Simulation summary

Task: estimate the PBE+D3 result for tetragonal BaSnO2S in P4/mmm, #123 (remark: doubtful).
Answer: D(E) averaged from about 0.2 eV below to about 0.2 eV above E_F 0.095 states/eV per atom

Task: estimate the PBE+U result for hexagonal CsBe3MnF9 in P-6c2, #188.
Answer: maximum local spin moment 4.690 Bohr magnetons

Task: estimate the rVV10 result for hexagonal WZrS2Te2 in P-6m2, #187 (+0.5% (0001) biaxial strain).
Answer: D(E) averaged from about 0.2 eV below to about 0.2 eV above E_F 0.575 states/eV per atom

Q: What does DFT (PBEsol) give for trigonal B3AlIn2N6 in P31m, #157?
A: The orientationally averaged effective hole mass (harmonic average) is 0.641 m_0.

Q: What does r2SCAN meta-GGA give for Co4NiSi10 in C2/m (-3.6% uniaxial strain along [010], other dimensions held)?
A: The D(E) averaged from about 0.4 eV below to about 0.4 eV above E_F is 0.253 states/eV per atom, the elastic strain energy is 17.19 meV/atom and the uniaxial stress (tension positive) is -12.37 GPa.

Experimentally, unstrained InTe (Fm-3m) has a volume of 29.22 Å³/atom (diffraction).
Q: What does PET-OMAD-S+D3(BJ) (machine-learned potential) give for rhombohedral InTe (indium monotelluride) in R3m, #160 (+2.4% (0001) biaxial strain)?
A: The volume per atom is 33.6 Å^3/atom.

Q: What does rVV10 give for cubic perovskite lead titanate (Pmmm initial structure)?
A: The energy relative to the Pm-3m phase is 0.00 meV/atom.

Task: estimate the HSEsol result for La2ScAlO6 in R-3 (+0.8% biaxial strain in the (0001) plane).
Answer: calculated lowest direct bandgap 6.174 eV